Computed values

FeCr2S4 (space group Fd-3m), +2.4% [110] uniaxial strain
functional: PBEsol
net magnetic moment: 0.29 μB/atom
observed: unstrained FeCr2S4 (normal spinel, Fd-3m): saturation moment per atom 0.2686 μB (single crystal, 4.2 K, SQUID magnetometry)

LuVFe5Al6 (space group Imm2)
functional: PBE
largest spin moment on one atom: 1.940 μB

ScTaS2 (space group P-3m1)
functional: PBE
lowest optical phonon at the zone centre (negative if imaginary): 173.1 cm⁻¹

Na2Si2Se5 (space group Cmcm)
functional: PBEsol
hole mass (harmonic mean over directions): 0.901 m_e

Co2TlSe2 (space group I4/mmm)
functional: PBEsol
density: 8.466 g/cm³
mean distance to the nearest neighbour: 2.508 Å
lattice constant a: 3.778 Å
lattice constant c: 13.20 Å
mean distance from the Co site to its 4 nearest neighbours: 2.304 Å
observed: a = 3.847 Å (X-ray diffraction)

ZrWTaC3 (space group P3m1)
functional: PBEsol
volume: 11.2 Å³/atom

Hf5CN4 (space group R-3m), +0.75% [1-100] uniaxial strain
functional: PBE
density of states within about 0.2 eV of the Fermi level: 0.302 states/eV per atom
energy relative to the unstrained cell: 0.726 meV/atom
uniaxial stress, positive in tension: 2.696 GPa

HfVS4 (space group I-4m2), at 5 GPa
functional: PBEsol
volume: 17.7 Å³/atom

Ti (space group Im-3m)
functional: PBE
density: 4.637 g/cm³
mean distance to the nearest neighbour: 2.813 Å
lattice constant a: 3.249 Å
mean distance from the Ti site to its 8 nearest neighbours: 2.813 Å
observed: density 4.32 g/cm³ (β, high-temperature phase, measurement temperature unclear), a = 3.306 Å (β, bcc, high-temperature phase)

ordered CoGe0.25Si0.75 (space group P2_1)
functional: PBEsol
shortest distance from Ge to its first shell of neighbours: 2.357 Å
longest distance from Ge to its first shell of neighbours: 2.793 Å

GeSe, atomically thin sheet, at the lattice parameters of GeS
functional: HSEsol
theoretical smallest direct gap: 0.937 eV

HfZr2MoN4 (space group Pmm2)
functional: SevenNet-l3i5 (machine-learned potential)
bulk modulus: 266 GPa